Computed values

formula	space group	case	functional	remark	result	lab value
cubic Ca₃Sn	Pm-3m, cubic	-	r2SCAN-L	-	average DOS within approximately ±0.2 eV of the Fermi level 0.525 states/eV per atom	-
monoclinic MgZn₅S₂Te₄	Cm, monoclinic	-	PET-OMat-S+D3(BJ) (machine-learned potential)	-	B0 53 GPa	-
tetragonal In₂PBi	I-42d, tetragonal	-	DFT-r2SCAN	without LO-TO splitting	highest-frequency Γ mode without LO–TO splitting 300 cm^-1	-
A-type Y₂O₃	-	+2.25% uniaxial strain along [1-100], other dimensions held	DFT-HSE06	-	calculated lowest direct band-gap energy E_dir 5.786 eV	unstrained Y2O3 (bixbyite, Ia-3): band gap 5.5 eV
K3In2Br5	I4/mmm	-	CAM-B3LYP	-	lowest optical phonon frequency at Γ (imaginary shown as negative) 18.19 cm^-1	-
NiAgTe	F-43m	-	DFT-r2SCAN	-	average DOS within approximately ±0.2 eV of the Fermi level 0.602 states/eV per atom; average vF 5.298 10⁵ m/s; unscreened plasma energy averaged over polarisation directions 5.028 eV; orientationally averaged ρλ figure of merit 11.09 10⁻¹⁶ Ω m²	-
trigonal ZrSc₂Al₉	P-3m1, trigonal	-	DFT-r2SCAN	-	calculated band-gap energy 0.0 eV	-
tetragonal CoNiIn₂	P4/mmm, tetragonal	-	DFT-PBEsol	-	single-crystal elastic constant C12 120.2 GPa; single-crystal elastic constant C13 123.9 GPa; single-crystal elastic constant C33 188.8 GPa; single-crystal elastic constant C44 78.73 GPa; largest on-site spin moment 0.738 μ_B; Poisson's ratio (Hill) 0.332	-
cubic In₄Bi₃Sb	P-43m, cubic	-	PET-OMAD-S (machine-learned potential)	-	volume 37 A^3/atom	-
trigonal ordered CGe₀.₅Si₂.₅	P3m1, trigonal	-	DFT-PBEsol	-	calculated band-gap energy 0.0 eV	-
HfTiNi3W	R3m	-	MS1	-	enthalpy of formation -0.2 eV per atom	-
trigonal SbGa₃P₄	P3m1, trigonal	-	DFT-r2SCAN	without LO-TO splitting	highest-frequency Γ mode without LO–TO splitting 369 cm^-1	-
monoclinic Na₂In₂S₃Te	C2, monoclinic	-	DFT-r2SCAN	-	static dielectric constant 8	-
tetragonal HfRhPtZn	I-4m2, tetragonal	-	DFT-HSE06	-	calculated band-gap energy 0.0 eV	-
AgMnInTe3	P1	-1.5% biaxial strain in the (100) plane	DFT-PBEsol	-	net spin moment 0.0 μB/atom	-
cubic AlPtCu₄	F-43m, cubic	-	TPSS	-	average DOS within approximately ±0.2 eV of the Fermi level 0.367 states/eV per atom	-